First-principles data

## Li2MgGeS2Se2 (space group C2)
r2SCAN results
formation energy per atom: -1.13 eV/atom

## Ge2Pb5C (space group Pmm2, orthorhombic)
HISS results
remark: doubtful: it relaxed to a cell whose proportions differ from the given one's by over 8%
Debye temperature ΘD from the average sound velocity: 134.5 K

## TlAsF4 (space group C2, monoclinic)
r2SCAN results
formation energy per atom: -2.16 eV/atom

## In4N3As (space group Pmm2)
PET-OMAD-S (machine-learned potential) results
V/N: 18.0 Å³ per atom

## ordered SrRu2SiAs0.5P0.5 (space group Amm2, orthorhombic)
r²SCAN+D3(BJ) results
DOS near EF (about ±0.2 eV): 0.448 states/eV per atom

## HfPtSSe3 (space group P3m1, trigonal)
optB88-vdW results
remark: without LO-TO splitting
ω_max(Γ): 293 cm^-1

## Cd3Hg2Se5 (space group R3m), +0.5% biaxial strain in the (10-10) plane
PET-OMat-S (machine-learned potential) results
V/N: 30.4 Å³ per atom

## Hf3SnO8 (space group P-43m)
mBJ results
calculated band gap: 5.63 eV

## Hf2PtS4Se2 (space group C2/m, monoclinic)
rVV10 results
effective mass of electrons: 0.31 m₀

## Au5Ge (space group C2/m, monoclinic)
BEEF-vdW results
remark: doubtful: it relaxed to a cell whose proportions differ from the given one's by over 8%
calculated band gap: 0.00 eV

## Ca2GeAl (space group Cmcm)
MS-B86bl results
formation energy per atom: -0.39 eV/atom

## Heusler TaCo2Al, (001) in-plane biaxial strain of -0.75%
TASK results
magnetization M: 0.50 μ_B/atom
measured: unstrained TaCo2Al (L2_1, Fm-3m): saturation moment per atom 0.375 μB

## BaGa2PbO6 (space group R-3)
MACE-MPA-0 (machine-learned potential) results
V/N: 16.2 Å³ per atom

## Na3HgF6 (space group R3, rhombohedral)
HSE06 results
V/N: 14.7 Å³ per atom

## Te (space group P3121), +3% shear strain between [0001] and [1-100]
PET-OMat-S (machine-learned potential) results
strain-induced change in total energy: 2.228 meV per atom
shear stress: 0.710 GPa

## CuAl2-type AgIn2, pressure: 1 GPa
r2SCAN results
V/N: 22.1 Å³ per atom
measured: AgIn2 (I4/mcm) at ambient pressure: volume 22.17 Å³/atom (diffraction)

## InSbSeTe2 (space group C2/m, monoclinic), ε_[010] = +1%, uniaxial
MACE-MPA-0+D3(BJ) (machine-learned potential) results
remark: without LO-TO splitting
ω_max(Γ): 168 cm^-1

## CoNiCd2 (space group P4/mmm, tetragonal)
PBEsol results
V/N: 14.2 Å³ per atom

## In2SeMoO8 (space group Cmmm, orthorhombic)
HISS results
remark: doubtful
effective mass of electrons: 0.68 m₀

## MgGa2GeN4 (space group I-42m, tetragonal)
PET-OMAD-S (machine-learned potential) results
polycrystalline shear modulus in the Voigt-Reuss-Hill approximation: 86.60 GPa
Young's modulus E in the Hill approximation: 221.4 GPa
C11: 243.7 GPa
C12: 120.8 GPa
C13: 137.7 GPa
C33: 217.9 GPa

## B5P3NSb (space group R3m, rhombohedral)
PET-OMat-S (machine-learned potential) results
V/N: 11.9 Å³ per atom

## LiCd2InTe2Se2 (space group Fmm2, orthorhombic)
PBEsol results
remark: doubtful
orientationally averaged electronic relative permittivity εr,∞: 7.576
directionally averaged long-wavelength refractive index: 2.752

## MnMo3S8 (space group R-3m, rhombohedral)
r²SCAN+rVV10 results
mass density: 4.511 g/cm^3
average nearest-neighbor distance ⟨dNN⟩: 2.379 Å
cell length a: 6.517 Å
c-axis length: 18.00 Å
average distance between Mn and its 6 nearest neighbours: 2.353 Å
average distance between Mo and its 6 nearest neighbours: 2.415 Å

## ordered Mg0.2Hg0.2Zn0.6S (space group R3m, rhombohedral)
PET-MAD-S 1.6 (machine-learned potential) results
bulk modulus K: 66 GPa

## ordered PbSnS0.5Se1.5 (space group Pmm2, orthorhombic), ε_[010] = -1.5%, uniaxial
BEEF-vdW results
lowest zone-center optical phonon frequency (negative if imaginary): -87.49 cm^-1

## BaSrCaFeO5 (space group Imm2, orthorhombic), pressure: 8 GPa
PBEsol results
cell length a: 3.657 Å
cell length b: 5.670 Å
c-axis length: 10.99 Å
mass density: 5.841 g/cm^3
average nearest-neighbor distance ⟨dNN⟩: 2.073 Å
shortest Ba–neighbor distance in the first coordination shell: 2.726 Å

## Ba2SeH2 (space group I4/mmm, tetragonal)
HISS results
effective mass of electrons: 0.46 m₀

## InCrO2 (space group R-3m, rhombohedral)
MACE-MPA-0 (machine-learned potential) results
V/N: 13.5 Å³ per atom

## LaOs2Si2 (space group I4/mmm, tetragonal)
PBEsol results
electrical resistivity at 300 K: 17.2 μΩ-cm

## Hf6PtAl2 (space group P-62m, hexagonal)
LAK results
calculated band gap: 0.00 eV

## MnNiSi4 (space group P4/mmm)
r2SCAN results
mass density: 4.886 g/cm^3
average nearest-neighbor distance ⟨dNN⟩: 2.360 Å
cell length a: 2.753 Å
c-axis length: 10.13 Å
average Ni-site bond length (8 nearest neighbors): 2.394 Å

## CaAlF6 (space group Fm-3m, cubic)
TPSS results
V/N: 16.8 Å³ per atom